Relaxed structures from a DFT study of Sc on Nb's site in LiNbO3 (R3c)

They can include metastable forms and reference structures, such as a clean host or a free molecule. Learned potentials proposed many of the starting structures, and made any amorphous part.

A periodic cell (Li38Nb37O114Sc, charge -1, atomic moments summing to 0.8 μB), relaxed in r2SCAN with forces of up to 0.11 eV/Å left:
190
Lattice="7.7065 10.3818 4.6279 12.8441 -1.4831 -4.6279 -5.1376 11.8649 -4.6279" pbc="T T T"
Li 7.703 10.381 -9.249
O 8.455 8.901 -7.731
O 6.098 10.463 -7.714
O 8.596 11.732 -7.685
Li 7.749 13.392 -7.008
Li 5.164 8.889 -6.908
Li 10.291 8.912 -6.918
Sc 7.748 10.282 -6.352
Nb 10.27 5.927 -6.236
Nb 2.566 10.382 -6.233
Nb 10.272 14.823 -6.239
O 12.164 3.015 -5.368
O 9.284 4.552 -5.363
O 6.805 5.741 -5.359
O 11.951 5.747 -5.368
O 4.418 7.447 -5.353
O 1.556 9.02 -5.37
O 11.902 8.991 -5.356
O -0.9 10.208 -5.36
O 1.874 11.93 -5.362
O 12.16 11.915 -5.361
O 4.14 13.47 -5.367
O 9.259 13.464 -5.37
O 6.823 14.598 -5.373
O 11.949 14.646 -5.364
O 9.584 16.36 -5.361
O 11.847 17.917 -5.368
O 9.588 7.436 -5.336
O 6.634 8.945 -5.33
O 4.21 10.211 -5.333
O 9.484 10.152 -5.331
O 6.904 11.927 -5.263
Li 10.251 11.841 -4.665
Li 10.287 2.957 -4.626
Li 2.578 7.441 -4.601
Li 7.689 7.419 -4.626
Li 12.835 7.41 -4.607
Li -0.01 11.868 -4.614
Li 5.054 11.864 -4.583
Li 7.705 16.322 -4.628
Li 12.835 16.311 -4.618
Nb 12.873 4.466 -3.951
Nb 5.238 8.901 -3.963
Nb 10.225 8.976 -3.963
Nb 10.279 -0.037 -3.91
Nb 7.705 4.45 -3.931
Nb 0 8.9 -3.917
Nb -2.587 13.345 -3.905
Nb 12.836 13.338 -3.921
Nb 2.556 13.351 -3.925
Nb 7.711 13.397 -3.883
Nb 10.255 17.818 -3.938
Nb 15.418 17.775 -3.928
O 3.565 3.08 -3.051
O 8.711 3.076 -3.055
O 13.863 3.094 -3.07
O 6.035 4.266 -3.051
O 11.197 4.254 -3.051
O 13.545 5.992 -3.056
O 0.983 7.534 -3.056
O 11.309 7.554 -3.066
O 3.47 8.681 -3.062
O 0.695 10.445 -3.055
O 16.104 10.445 -3.052
O 3.573 11.997 -3.051
O 8.672 11.978 -3.067
O 11.153 13.174 -3.052
O 3.256 14.889 -3.052
O 13.521 14.877 -3.055
O 6.14 16.429 -3.052
O 11.261 16.447 -3.059
O 16.409 16.4 -3.06
O 3.467 17.608 -3.055
O 13.737 17.604 -3.05
O 8.584 -0.179 -3.05
O 5.825 1.54 -3.048
O 10.983 1.51 -3.031
O 3.258 5.963 -3.037
O 8.395 5.975 -3.035
O 6.128 7.515 -3.001
O -1.68 8.72 -3.042
O 8.599 8.709 -3.016
O 13.76 8.739 -3.032
O 10.979 10.447 -3.005
O 5.835 10.472 -3.049
O -1.564 11.985 -3.047
O 13.831 11.981 -3.047
O 0.893 13.178 -3.046
O 6.044 13.221 -2.996
O 16.303 13.172 -3.048
O -1.877 14.889 -3.046
O 8.425 14.926 -3.038
O 0.991 16.421 -3.045
O 8.59 17.634 -3.042
O 10.953 19.343 -3.047
Li 7.702 1.479 -2.313
Li 0.016 5.933 -2.307
Li 5.142 5.923 -2.294
Li 10.3 5.95 -2.34
Li 15.408 5.941 -2.303
Li 2.598 10.365 -2.336
Li 7.709 10.38 -2.295
Li 12.85 10.384 -2.296
Li -0.004 14.824 -2.301
Li 5.132 14.849 -2.29
Li 10.292 14.844 -2.299
Li 15.402 14.821 -2.308
Li 7.704 19.288 -2.302
Nb 0.006 2.962 -1.609
Nb 5.134 2.958 -1.608
Nb 10.267 2.956 -1.634
Nb 7.705 7.408 -1.596
Nb 12.79 7.425 -1.643
Nb 17.98 7.412 -1.611
Nb 2.607 7.456 -1.642
Nb 0.004 11.849 -1.6
Nb 5.143 11.872 -1.601
Nb 10.287 11.864 -1.612
Nb 15.423 11.858 -1.606
Nb 2.568 16.301 -1.612
Nb 7.71 16.332 -1.596
Nb 12.827 16.322 -1.614
Nb 5.132 20.757 -1.605
O 1.579 6.075 -0.756
O 17.284 8.959 -0.751
O 1.876 17.843 -0.752
O 4.145 19.372 -0.764
O 1.884 0.054 -0.732
O 4.15 1.6 -0.74
O 1.687 2.789 -0.743
O 6.819 2.793 -0.737
O 4.457 4.506 -0.733
O 9.61 4.488 -0.732
O 6.727 6.037 -0.713
O 11.847 6.042 -0.74
O 4.254 7.23 -0.721
O 9.39 7.228 -0.726
O 14.5 7.222 -0.746
O 1.891 8.969 -0.735
O 7.025 8.953 -0.721
O 12.156 8.967 -0.728
O 4.162 10.502 -0.735
O 9.279 10.508 -0.734
O 14.41 10.503 -0.736
O 19.556 10.499 -0.741
O 1.695 11.696 -0.739
O 6.818 11.692 -0.722
O 11.944 11.707 -0.717
O 17.09 11.69 -0.736
O 4.448 13.409 -0.727
O 9.58 13.41 -0.747
O 14.728 13.398 -0.736
O 1.577 14.943 -0.732
O 11.843 14.937 -0.749
O 6.721 14.961 -0.731
O 4.249 16.131 -0.739
O 9.383 16.155 -0.72
O 7.006 17.865 -0.733
O 1.675 20.575 -0.741
Li 7.716 4.443 0.012
Li 2.57 4.464 -0.009
Li 5.141 8.894 0.01
Li 10.273 8.9 0.005
Li 15.393 8.891 -0.009
Li 2.569 13.348 0.013
Li 7.709 13.353 0.012
Li 12.849 13.354 0.01
Li 5.135 17.788 0.012
Nb 5.14 5.926 0.709
Nb 10.282 5.931 0.703
Nb 2.569 10.384 0.699
Nb 7.709 10.382 0.708
Nb 12.841 10.376 0.711
Nb 5.139 14.828 0.708
Nb 10.278 14.824 0.7
O 3.468 5.757 1.59
O 5.827 7.468 1.582
O 10.967 7.47 1.577
O 3.569 9.017 1.57
O 8.701 9.013 1.577
O 13.822 9.014 1.577
O 6.033 10.207 1.583
O 11.162 10.204 1.582
O 8.402 11.918 1.582
O 6.131 13.461 1.576
O 8.597 14.645 1.572
O 5.835 16.361 1.574
Li 7.71 7.405 2.317
Li 5.138 11.866 2.328
Li 10.282 11.863 2.332

A periodic cell (Li38Nb37O114Sc, charge +1, atomic moments summing to 0.8 μB), relaxed in r2SCAN with forces of up to 0.11 eV/Å left:
190
Lattice="7.7065 10.3818 4.6279 12.8441 -1.4831 -4.6279 -5.1376 11.8649 -4.6279" pbc="T T T"
O 8.537 8.816 -7.8
O 5.935 10.385 -7.795
O 8.522 11.668 -7.723
Li 10.369 8.81 -7.087
Li 7.746 13.386 -7.087
Li 5.024 8.815 -6.912
Sc 7.517 10.062 -6.675
Nb 10.256 5.947 -6.243
Nb 2.548 10.383 -6.238
Nb 10.286 14.839 -6.24
O 12.152 3.028 -5.362
O 9.284 4.591 -5.353
O 4.388 7.432 -5.367
O 9.56 7.568 -5.404
O 6.59 8.881 -5.376
O 1.549 9.02 -5.358
O 11.693 9.092 -5.371
O 4.208 10.22 -5.356
O 4.124 13.429 -5.358
O 6.823 14.482 -5.374
O 11.957 14.649 -5.36
O 9.579 16.379 -5.363
O 11.843 17.908 -5.355
O 6.816 5.741 -5.341
O 11.912 5.788 -5.336
O -0.912 10.201 -5.348
O 1.844 11.914 -5.346
O 12.13 11.941 -5.349
O 9.285 13.505 -5.305
O 8.81 10.845 -5.152
O 7.642 11.507 -5.108
Li 12.88 7.415 -4.65
Li 10.275 2.986 -4.64
Li 2.573 7.434 -4.595
Li 7.686 7.422 -4.633
Li -0.055 11.86 -4.62
Li 7.696 16.312 -4.64
Li 12.83 16.307 -4.625
Li 4.932 11.836 -4.471
Li 10.352 12.006 -4.471
Nb 10.201 -0.005 -3.971
Nb 5.22 8.872 -3.973
Nb 15.398 17.696 -3.988
Nb 7.7 4.439 -3.914
Nb 12.864 4.458 -3.942
Nb 10.316 8.772 -3.856
Nb 0.016 8.893 -3.919
Nb -2.646 13.337 -3.912
Nb 2.521 13.34 -3.934
Nb 12.866 13.359 -3.913
Nb 10.28 17.767 -3.904
Nb 7.779 13.452 -3.835
O 8.541 -0.166 -3.066
O 8.72 3.061 -3.054
O 13.852 3.097 -3.055
O 0.983 7.524 -3.052
O -1.68 8.677 -3.062
O 3.46 8.675 -3.074
O 8.579 8.731 -3.089
O 13.692 8.695 -3.069
O 5.812 10.448 -3.07
O 10.888 10.426 -3.093
O 16.079 10.431 -3.071
O 13.833 11.971 -3.05
O 6.046 13.12 -3.12
O 16.306 13.157 -3.062
O 3.249 14.87 -3.059
O 0.99 16.412 -3.052
O 6.162 16.404 -3.063
O 16.398 16.376 -3.063
O 3.472 17.583 -3.069
O 13.746 17.604 -3.055
O 5.809 1.529 -3.042
O 10.975 1.456 -3.023
O 3.563 3.071 -3.031
O 11.198 4.215 -3.034
O 6.039 4.256 -3.038
O 3.268 5.962 -3.017
O 8.408 5.972 -3.041
O 13.525 5.996 -3.04
O 6.127 7.504 -3.012
O 11.237 7.451 -2.997
O 0.643 10.437 -3.015
O -1.632 11.978 -3.032
O 3.534 11.989 -3.046
O 0.849 13.171 -3.033
O 11.194 13.163 -3.026
O -1.932 14.869 -3.026
O 8.471 14.947 -2.997
O 13.549 14.888 -3.043
O 11.28 16.409 -3.048
O 8.601 17.623 -3.026
O 10.928 19.325 -3.035
O 8.704 12.08 -2.905
Li 7.677 1.486 -2.313
Li 10.273 5.838 -2.259
Li 0.009 5.938 -2.299
Li 5.143 5.913 -2.292
Li 15.419 5.916 -2.31
Li 2.569 10.354 -2.334
Li 7.713 10.39 -2.306
Li 12.822 10.366 -2.322
Li -0.033 14.842 -2.311
Li 5.15 14.809 -2.325
Li 15.42 14.804 -2.289
Li 7.704 19.285 -2.308
Li 10.332 14.828 -2.244
Nb 5.107 2.941 -1.596
Nb 10.266 2.906 -1.628
Nb -0.022 2.968 -1.62
Nb 2.615 7.446 -1.642
Nb 7.705 7.397 -1.61
Nb 12.891 7.396 -1.573
Nb 17.966 7.403 -1.613
Nb 5.141 11.848 -1.607
Nb 15.389 11.845 -1.623
Nb -0.032 11.902 -1.612
Nb 10.278 11.85 -1.569
Nb 2.582 16.268 -1.636
Nb 7.709 16.349 -1.567
Nb 12.846 16.306 -1.587
Nb 5.131 20.734 -1.616
O 1.88 0.047 -0.762
O 12.153 8.94 -0.751
O 1.887 8.974 -0.756
O 17.245 8.961 -0.8
O 19.526 10.499 -0.764
O 17.083 11.693 -0.752
O 4.472 13.411 -0.766
O 1.869 17.825 -0.776
O 4.142 19.339 -0.801
O 1.664 20.566 -0.755
O 4.124 1.598 -0.715
O 1.652 2.782 -0.734
O 6.811 2.774 -0.737
O 4.453 4.5 -0.728
O 9.638 4.454 -0.733
O 6.73 6.04 -0.718
O 11.875 6.03 -0.728
O 1.557 6.088 -0.748
O 4.253 7.229 -0.719
O 9.391 7.203 -0.74
O 14.547 7.243 -0.714
O 7.033 8.95 -0.746
O 4.134 10.506 -0.731
O 9.301 10.475 -0.715
O 14.424 10.48 -0.738
O 1.615 11.678 -0.719
O 6.814 11.677 -0.739
O 11.986 11.668 -0.749
O 9.616 13.395 -0.691
O 14.74 13.396 -0.736
O 1.583 14.929 -0.737
O 11.853 14.933 -0.729
O 6.726 14.953 -0.738
O 4.252 16.131 -0.742
O 9.38 16.147 -0.692
O 6.993 17.873 -0.729
Li 7.72 4.431 -0.011
Li 2.551 4.461 -0.015
Li 5.142 8.891 0.002
Li 10.278 8.869 0.015
Li 15.401 8.886 0.02
Li 2.581 13.325 0.001
Li 7.709 13.342 0.012
Li 12.851 13.335 0.012
Li 5.142 17.79 0.009
Nb 5.141 5.916 0.708
Nb 10.293 5.912 0.705
Nb 2.548 10.36 0.702
Nb 7.704 10.365 0.703
Nb 12.834 10.373 0.705
Nb 5.135 14.835 0.703
Nb 10.276 14.824 0.727
O 3.464 5.745 1.591
O 5.813 7.462 1.578
O 10.97 7.458 1.568
O 3.538 8.999 1.568
O 8.689 9 1.574
O 13.819 9.002 1.573
O 6.022 10.184 1.566
O 11.16 10.183 1.569
O 8.38 11.906 1.584
O 6.127 13.461 1.56
O 8.594 14.647 1.587
O 5.815 16.365 1.61
Li 7.709 7.39 2.279
Li 5.127 11.849 2.284
Li 10.264 11.839 2.329
Li 7.703 10.392 4.372

A periodic cell (Li38Nb37O114Sc, charge +3, atomic moments summing to 2.5 μB), relaxed in r2SCAN:
190
Lattice="7.7065 10.3818 4.6279 12.8441 -1.4831 -4.6279 -5.1376 11.8649 -4.6279" pbc="T T T"
O 8.566 8.851 -7.829
O 5.942 10.393 -7.767
O 8.543 11.745 -7.658
Li 10.384 8.803 -7.067
Li 7.731 13.44 -7.131
Li 4.976 8.855 -6.983
Sc 7.603 10.158 -6.809
Nb 10.278 5.936 -6.239
Nb 2.555 10.383 -6.224
Nb 10.275 14.835 -6.245
O 12.153 3.03 -5.352
O 4.494 7.505 -5.374
O 9.596 7.556 -5.389
O 4.244 10.193 -5.372
O 6.829 14.533 -5.385
O 11.835 17.902 -5.352
O 9.294 4.59 -5.344
O 6.837 5.745 -5.332
O 11.938 5.782 -5.335
O 6.745 8.885 -5.332
O 1.57 9.011 -5.344
O 11.737 9.086 -5.346
O -0.894 10.209 -5.341
O 9.19 10.519 -5.253
O 1.863 11.914 -5.338
O 12.163 11.953 -5.335
O 4.13 13.435 -5.343
O 9.235 13.426 -5.341
O 11.928 14.642 -5.343
O 9.57 16.349 -5.338
O 8.082 11.018 -4.779
Li 10.279 2.989 -4.654
Li 12.885 7.427 -4.656
Li 7.683 16.398 -4.652
Li 2.562 7.406 -4.613
Li 7.758 7.358 -4.571
Li -0.034 11.864 -4.622
Li 12.813 16.303 -4.649
Li 4.909 11.825 -4.476
Li 10.429 12.037 -4.486
Nb 10.2 0.011 -3.968
Nb 15.413 17.701 -3.993
Nb 7.696 4.438 -3.913
Nb 12.836 4.466 -3.919
Nb 10.325 8.771 -3.859
Nb 0.027 8.908 -3.904
Nb 5.093 8.85 -3.892
Nb -2.616 13.343 -3.912
Nb 2.518 13.351 -3.918
Nb 12.886 13.367 -3.908
Nb 7.763 13.571 -3.906
Nb 10.276 17.773 -3.903
O 6.072 13.109 -3.159
O 8.552 -0.17 -3.054
O -1.662 8.681 -3.051
O 8.578 8.719 -3.097
O 13.712 8.699 -3.062
O 5.844 10.438 -3.132
O 10.887 10.445 -3.078
O 16.085 10.437 -3.06
O 16.314 13.154 -3.061
O 6.169 16.415 -3.06
O 16.413 16.397 -3.054
O 3.47 17.596 -3.053
O 5.81 1.532 -3.031
O 10.975 1.458 -3.002
O 3.564 3.087 -3.039
O 8.716 3.052 -3.041
O 13.851 3.109 -3.048
O 11.18 4.227 -3.024
O 6.044 4.258 -3.03
O 3.252 5.992 -3.041
O 8.396 5.977 -3.038
O 13.528 5.994 -3.029
O 0.988 7.528 -3.035
O 6.096 7.518 -3.001
O 11.243 7.456 -2.988
O 3.428 8.726 -3.035
O 0.654 10.452 -3.008
O -1.63 11.988 -3.008
O 3.543 11.991 -3.046
O 13.838 11.985 -3.034
O 8.672 12.075 -2.952
O 0.849 13.178 -3.028
O 11.203 13.171 -3.029
O -1.915 14.873 -3.028
O 3.25 14.876 -3.043
O 13.561 14.925 -3.042
O 8.479 14.96 -2.989
O 0.99 16.42 -3.041
O 11.304 16.443 -3.027
O 8.597 17.62 -3.025
O 13.792 17.684 -2.992
O 10.91 19.336 -3.041
Li 7.662 1.472 -2.303
Li 0.002 5.931 -2.301
Li 5.125 5.908 -2.281
Li 15.418 5.918 -2.311
Li 2.547 10.39 -2.284
Li 7.687 10.361 -2.266
Li 12.855 10.362 -2.314
Li -0.024 14.848 -2.301
Li 5.152 14.819 -2.32
Li 15.449 14.803 -2.294
Li 7.712 19.291 -2.303
Li 10.27 5.859 -2.242
Li 10.358 14.832 -2.233
Nb 5.111 2.947 -1.592
Nb 10.215 2.921 -1.634
Nb -0.016 2.977 -1.613
Nb 2.563 7.4 -1.591
Nb 7.701 7.396 -1.598
Nb 12.893 7.412 -1.575
Nb 17.957 7.4 -1.615
Nb 10.325 11.831 -1.571
Nb 15.4 11.85 -1.615
Nb -0.017 11.9 -1.599
Nb 5.149 11.861 -1.624
Nb 2.591 16.283 -1.627
Nb 12.884 16.3 -1.603
Nb 7.694 16.378 -1.552
Nb 5.149 20.742 -1.608
O 1.893 0.057 -0.751
O 17.258 8.957 -0.783
O 19.529 10.506 -0.756
O 6.824 11.674 -0.759
O 4.49 13.411 -0.773
O 4.153 19.348 -0.796
O 1.663 20.552 -0.765
O 4.125 1.603 -0.703
O 1.655 2.783 -0.726
O 6.81 2.773 -0.727
O 4.447 4.5 -0.725
O 9.629 4.461 -0.719
O 1.56 6.048 -0.725
O 6.718 6.042 -0.714
O 11.858 6.057 -0.725
O 4.234 7.223 -0.719
O 9.38 7.21 -0.725
O 14.543 7.232 -0.71
O 1.886 8.962 -0.738
O 7.034 8.956 -0.749
O 12.167 8.96 -0.747
O 4.149 10.512 -0.746
O 9.308 10.486 -0.723
O 14.428 10.493 -0.725
O 1.641 11.683 -0.72
O 11.993 11.692 -0.726
O 17.09 11.697 -0.737
O 9.613 13.398 -0.742
O 14.747 13.406 -0.732
O 1.582 14.946 -0.725
O 6.727 14.96 -0.742
O 11.87 14.975 -0.718
O 4.254 16.135 -0.734
O 9.382 16.15 -0.707
O 1.866 17.832 -0.746
O 6.992 17.89 -0.712
Li 2.549 4.441 0.003
Li 7.709 4.441 0.007
Li 5.142 8.887 0.004
Li 10.283 8.88 0.021
Li 15.407 8.883 0.02
Li 2.594 13.334 0.003
Li 7.709 13.341 -0.003
Li 12.861 13.348 0.034
Li 5.144 17.799 0.019
Nb 5.136 5.915 0.714
Nb 10.29 5.929 0.718
Nb 2.565 10.37 0.703
Nb 7.707 10.375 0.701
Nb 12.849 10.365 0.725
Nb 5.145 14.836 0.707
Nb 10.268 14.832 0.72
O 3.455 5.73 1.616
O 5.805 7.462 1.574
O 10.977 7.467 1.577
O 3.55 9.004 1.568
O 8.698 9.022 1.585
O 13.826 9.001 1.597
O 6.036 10.186 1.58
O 11.169 10.19 1.577
O 8.379 11.913 1.588
O 6.134 13.466 1.563
O 8.596 14.651 1.585
O 5.825 16.367 1.612
Li 7.706 7.414 2.272
Li 5.144 11.848 2.291
Li 10.26 11.845 2.327
Li 7.693 10.372 4.154

A periodic cell (Li16Nb15O48Sc, charge +2), relaxed in r2SCAN with forces of up to 0.29 eV/Å left:
80
Lattice="-5.1376 -8.8986 0 -10.2753 0 0 -5.1376 -2.9662 -9.2559" pbc="T T T"
Li -12.877 -7.443 -9.162
Li -7.861 -7.438 -9.216
Li -10.179 -3.035 -9.231
Nb -17.619 -10.288 -8.72
Nb -15.584 -6.101 -8.698
O -14.596 -3.071 -8.605
Nb -12.842 -10.365 -8.483
Nb -10.317 -5.899 -8.481
O -14.546 -4.274 -7.819
O -14.556 -10.544 -7.632
O -17.281 -8.803 -7.612
O -12.202 -8.782 -7.634
O -9.312 -7.283 -7.613
O -14.457 -7.193 -7.626
O -11.978 -6.069 -7.599
O -6.846 -6.06 -7.611
O -9.615 -4.361 -7.631
O -11.91 -2.79 -7.591
O -6.737 -2.768 -7.565
Li -7.723 -4.402 -7.019
Li -15.369 -8.867 -6.887
Li -12.787 -4.373 -6.823
Li -10.439 -8.676 -6.74
Nb -7.749 -7.433 -6.195
Nb -12.903 -7.347 -6.204
Sc -5.215 -3.01 -6.152
Nb -10.281 -2.936 -6.187
O -16.116 -10.307 -5.285
O -10.967 -10.196 -5.304
O -8.721 -8.781 -5.333
O -13.883 -8.749 -5.336
O -16.354 -7.566 -5.286
O -11.239 -7.562 -5.284
O -13.587 -5.853 -5.294
O -8.487 -5.892 -5.286
O -6.172 -4.463 -5.28
O -11.264 -4.314 -5.329
O -13.685 -3.148 -5.293
O -8.607 -3.12 -5.303
Li -12.873 -10.352 -4.8
Li -10.396 -5.932 -4.695
Li -2.611 -1.493 -4.611
Li -5.122 -5.952 -4.542
Nb -7.635 -4.554 -4.051
Nb -10.383 -8.978 -3.91
Nb -15.445 -8.872 -3.927
Nb -12.901 -4.331 -3.936
O -9.585 -7.338 -3.041
O -11.831 -5.752 -3.04
O -6.748 -5.808 -2.951
O -9.368 -4.512 -2.991
O -12.174 -2.864 -2.983
O -6.967 -2.936 -3.028
O -4.17 -1.352 -2.981
O -6.77 -9.062 -2.913
O -11.99 -9.027 -2.884
O -14.766 -7.376 -2.938
O -4.233 -4.667 -2.926
O -9.291 -1.28 -2.924
Li -12.854 -7.311 -2.672
Li -10.318 -2.87 -2.412
Li -7.712 -7.447 -2.22
Li -5.086 -3.016 -2.242
Nb -10.125 -5.864 -1.859
Nb -7.641 -1.723 -1.719
Nb -2.651 -1.497 -1.571
Nb -5.184 -5.897 -1.54
Li -15.573 -8.913 -1.061
O -8.381 -8.848 -0.663
O -11.167 -7.351 -0.736
O -6.2 -7.272 -0.707
O -8.649 -6.097 -0.699
O -11.054 -4.474 -0.657
O -5.86 -4.376 -0.66
O -8.733 -2.868 -0.725
O -3.613 -2.864 -0.677
O -11.203 -1.706 -0.712
O -6.053 -1.66 -0.672
O -13.585 -8.934 -0.461
O -13.843 -6.231 -0.496

A periodic cell (Li16Nb15O48Sc, charge +4, net moment 2 μB), relaxed in HSE06 with forces of up to 0.40 eV/Å left:
80
Lattice="-5.1376 -8.8986 0 -10.2753 0 0 -5.1376 -2.9662 -9.2559" pbc="T T T"
Nb -17.965 -10.372 -8.563
Nb -15.41 -5.992 -8.568
Nb -10.282 -5.907 -8.584
Nb -12.861 -10.374 -8.507
O -14.561 -4.524 -7.768
O -14.516 -10.609 -7.66
O -9.375 -10.572 -7.749
O -14.414 -7.317 -7.656
O -9.211 -7.19 -7.723
O -11.921 -6.244 -7.724
O -6.851 -2.922 -7.693
O -11.898 -2.793 -7.651
O -17.381 -8.852 -7.637
O -6.709 -6.082 -7.57
O -9.746 -4.407 -7.639
O -12.157 -8.979 -7.497
Li -10.184 -8.822 -7.384
Li -12.664 -4.549 -7.126
Li -7.908 -4.459 -7.004
Li -15.467 -8.942 -6.949
Sc -5.157 -3.154 -6.76
Nb -12.98 -7.359 -6.291
Nb -7.713 -7.392 -6.271
Nb -10.32 -2.91 -6.25
O -16.039 -10.278 -5.367
O -8.888 -8.71 -5.399
O -8.337 -5.861 -5.367
O -13.511 -5.826 -5.379
O -11.472 -4.168 -5.352
O -13.852 -8.676 -5.312
O -16.43 -7.654 -5.312
O -11.23 -7.382 -5.318
O -8.735 -3.235 -5.332
O -6.103 -4.34 -5.247
O -3.751 -2.67 -5.055
Li -10.261 -5.627 -4.842
Li -17.824 -10.087 -4.675
Li -15.402 -5.966 -4.565
Li -7.964 -1.531 -4.529
O -4.655 -2.288 -4.192
Nb -10.357 -8.42 -4.054
Nb -15.425 -8.884 -3.91
Nb -7.783 -4.519 -3.857
Nb -12.776 -4.564 -3.815
O -4.2 -1.378 -3.333
O -11.815 -9.196 -3.245
O -6.812 -9.181 -3.05
O -4.226 -4.695 -3.074
O -7.093 -2.96 -3.094
O -9.269 -1.3 -3.055
O -14.814 -7.376 -3.02
O -11.845 -5.854 -2.969
O -6.771 -5.787 -2.979
O -9.442 -4.682 -3.021
O -12.253 -2.982 -2.972
O -9.551 -7.317 -2.91
Li -10.243 -2.959 -2.406
Li -7.637 -7.476 -2.251
Li -12.897 -7.448 -2.257
Li -5.251 -3.157 -2.167
Nb -5.155 -5.954 -1.6
Nb -7.689 -1.524 -1.641
Nb -10.24 -5.899 -1.494
Nb -2.459 -1.506 -1.538
O -13.403 -8.852 -0.819
O -8.359 -8.886 -0.8
O -8.694 -2.822 -0.782
O -3.59 -2.777 -0.762
O -6.047 -1.722 -0.775
O -11.259 -7.227 -0.693
O -6.167 -7.248 -0.699
O -13.792 -6.158 -0.728
O -10.953 -4.373 -0.678
O -5.768 -4.422 -0.732
O -11.148 -1.665 -0.664
O -8.631 -6.104 -0.615
Li -15.317 -8.834 -0.355
Li -10.268 -8.907 -0.069
Li -2.658 -4.463 -0.076
Li -7.643 -4.401 -0.079

A periodic cell (Li16Nb15O48Sc, charge +3, net moment 1 μB), relaxed in HSE06 with forces of up to 0.16 eV/Å left:
80
Lattice="-5.1376 -8.8986 0 -10.2753 0 0 -5.1376 -2.9662 -9.2559" pbc="T T T"
Nb -18.013 -10.358 -8.552
Nb -15.403 -5.988 -8.566
Nb -10.27 -5.919 -8.571
Nb -12.903 -10.368 -8.546
O -14.565 -4.514 -7.771
O -14.541 -10.588 -7.666
O -9.406 -10.518 -7.723
O -17.376 -8.834 -7.651
O -14.393 -7.297 -7.657
O -9.22 -7.19 -7.669
O -11.897 -6.25 -7.684
O -6.91 -2.933 -7.75
O -12.179 -8.97 -7.56
O -6.698 -6.083 -7.572
O -9.752 -4.392 -7.648
O -11.918 -2.773 -7.644
Li -10.229 -8.772 -7.201
Li -12.689 -4.555 -7.108
Li -7.913 -4.488 -6.995
Li -15.445 -8.912 -6.948
Sc -5.232 -3.139 -6.811
Nb -12.9 -7.416 -6.253
Nb -7.696 -7.419 -6.239
Nb -10.326 -2.905 -6.242
O -13.452 -5.869 -5.356
O -8.338 -5.868 -5.36
O -11.451 -4.192 -5.359
O -16.059 -10.29 -5.341
O -13.844 -8.719 -5.329
O -8.766 -8.725 -5.334
O -11.188 -7.657 -5.343
O -16.37 -7.627 -5.32
O -6.143 -4.397 -5.315
O -8.729 -3.216 -5.344
O -3.708 -2.805 -5.219
Li -10.28 -5.787 -4.795
O -4.759 -2.254 -4.77
Li -15.379 -5.957 -4.589
Li -17.816 -10.203 -4.497
Li -7.955 -1.531 -4.503
Nb -15.402 -8.862 -3.904
Nb -10.253 -8.631 -3.912
Nb -7.784 -4.499 -3.873
Nb -12.778 -4.548 -3.832
O -11.858 -9.171 -3.159
O -4.23 -4.657 -3.103
O -7.075 -2.932 -3.125
O -6.748 -9.126 -3.009
O -14.781 -7.352 -3.019
O -9.583 -7.288 -2.951
O -11.846 -5.83 -2.975
O -6.762 -5.764 -2.986
O -9.428 -4.657 -3.016
O -12.271 -2.925 -3.033
O -9.269 -1.294 -3.037
O -4.164 -1.227 -2.97
Li -10.263 -2.92 -2.36
Li -12.872 -7.462 -2.275
Li -7.629 -7.447 -2.263
Li -5.174 -2.993 -2.311
Nb -5.153 -5.915 -1.602
Nb -7.69 -1.51 -1.627
Nb -2.542 -1.506 -1.554
Nb -10.274 -5.89 -1.51
O -8.379 -8.856 -0.783
O -13.43 -8.848 -0.789
O -8.683 -2.83 -0.782
O -11.272 -7.219 -0.696
O -6.17 -7.223 -0.728
O -13.791 -6.134 -0.731
O -10.965 -4.378 -0.68
O -5.767 -4.39 -0.735
O -3.553 -2.806 -0.689
O -11.174 -1.69 -0.711
O -6.061 -1.712 -0.742
O -8.644 -6.097 -0.648
Li -15.379 -8.862 -0.504
Li -10.306 -8.905 -0.035
Li -2.628 -4.467 -0.005
Li -7.656 -4.406 -0.041
